DFT results

Bi2SSb2SeTe4, freestanding sheet by PBEsol -> electron affinity χ 4.5 eV
rhombohedral AlGaPSb [R3m] by PBE0@PBE -> calculated smallest valence-to-conduction band gap at the same k-point 1.687 eV
SnGe2N4 [R3m], Al substituting for Ge (4-fold site), 1 in 8 by PBEsol -> cell parameter a 6.012 Å, length of lattice vector c 14.85 Å, average distance from the dopant site to its 4 nearest neighbors 1.967 Å, volume change per atom 0.022 %
monoclinic GeSiTi(010) surface [P2_1/c], d_slab = 9.8 Å by PBE (remark: doubtful: it includes the strain energy of another functional's geometry) -> γ_surf 1.7 J/m²
HfO2, (001) slab, ca. 8 Å thick, outermost hafnium exchanged for silicon by HSE06@PBE -> electron affinity χ 3.3 eV
trigonal GeMgN2(11-20) surface [P3m1], d_slab = 8.0 Å by PBEsol -> calculated smallest valence-to-conduction band gap at the same k-point 0.776 eV [experimental value: GeMgN2 (Pna21): band gap = 4.28 eV (film, optical transmittance)]
NaCl-type AgCl by PBEsol -> cell parameter a 5.448 Å [experimental value: a = 5.54 Å (sodium chloride structure, 298 K)]
NiSi2 [Fm-3m], Mn substituting for Ni, 1 in 8 by vdW-DF2 -> near-Fermi-level density of states (DOS, window half-width ≈ 0.4 eV) 0.229 states/eV per atom
Se [C2] by LDA (remark: doubtful: it relaxed to a cell whose proportions differ from the given one's by over 8%) -> polycrystalline shear modulus in the Voigt-Reuss-Hill approximation 26.28 GPa, Young's modulus (Voigt–Reuss–Hill average) 64.39 GPa, νH 0.225 [experimental value: Se (amorphous): Young's modulus = 10.3 GPa (293 K), Poisson's ratio = 0.343 (ultrasonic); Se (gray, P3121): shear modulus = 6.46 GPa]
orthorhombic Sb2Se3 [Pnma], freestanding sheet, 1-layer slab by LDA -> ionization potential (IP) 5.2 eV [experimental value: Sb2Se3 (orthorhombic, Pbnm setting, Pnma): ionisation energy = 5.13 eV ((100) face, XPS valence band edge and secondary electron cut-off)]
hexagonal N2NbTa [P-6] by PBE -> near-Fermi-level density of states (DOS, window half-width ≈ 0.4 eV) 0.129 states/eV per atom
orthorhombic CN2Ti3 [Immm] by WC -> near-Fermi-level density of states (DOS, window half-width ≈ 0.4 eV) 0.337 states/eV per atom
tetragonal NbP(110) surface [I4_1md], d_slab = 4.7 Å by PBE -> work function Φ 4.6 eV
orthorhombic CoNiSi(100) surface [Pmn2_1], d_slab = 5.5 Å by PET-OMat-S (machine-learned potential) -> γ_surf 2.2 J/m²
GeSi2C2Sn [P3m1], (11-20) surface, 3.5 Å film by PBEsol -> mean distance to the closest neighbouring atom 1.922 Å, vertical distance between the film's topmost and bottommost nuclei 3.139 Å, separation of the closest pair of atoms 1.770 Å
InSb, (010) slab, ca. 9 Å thick, outermost antimony exchanged for phosphorus by PBE (remark: doubtful) -> near-Fermi-level density of states (DOS, window half-width ≈ 0.2 eV) 0.481 states/eV per atom
orthorhombic O4SiTi(100) surface [Cmmm], d_slab = 9.4 Å by PBEsol -> γ_surf 0.9 J/m²
orthorhombic AgGaMg2S2Se2 [Pmn2_1] by PET-MAD-S 1.6 (machine-learned potential) -> polycrystalline shear modulus in the Voigt-Reuss-Hill approximation 18.45 GPa, Young's modulus (Voigt–Reuss–Hill average) 49.74 GPa, maximum phonon frequency at Γ (simulation cell) 351.9 cm⁻¹, energy relative to the composition-weighted average of AgMg2GaS4 and AgMg2GaSe4 in their Pmn21 forms -0.804 meV atom⁻¹, νH 0.348, polycrystalline P-wave velocity 4.503 km s⁻¹
ilmenite-type LiO3Ta(0001) surface, d_slab = 19.3 Å by PBEsol -> electron affinity χ 2.3 eV
Si2GeSn [P3m1], (11-20) surface, 4.0 Å film, hydrogen-capped by PBEsol -> film thickness t between the outermost non-hydrogen atom centers 2.180 Å, closest contact distance among atoms other than hydrogen 2.342 Å
monoclinic Pd4Si4TiV3 [Pm] by LDA -> total magnetic moment per atom 0.0 Bohr magnetons per atom
rhombohedral CNTaTi [R3m], P-for-N substitution, with 25% phosphorus by PBEsol+SOC -> near-Fermi-level density of states (DOS, window half-width ≈ 0.4 eV) 0.331 states/eV per atom
cubic BrNaO3 [P2_13] by r2SCAN -> volume per atom 15 Å³ per atom [experimental value: volume = 15.09 Å³/atom (diffraction)]
LiC [Immm], (100) surface, 10.9 Å film by PBE -> calculated band gap 3.2 eV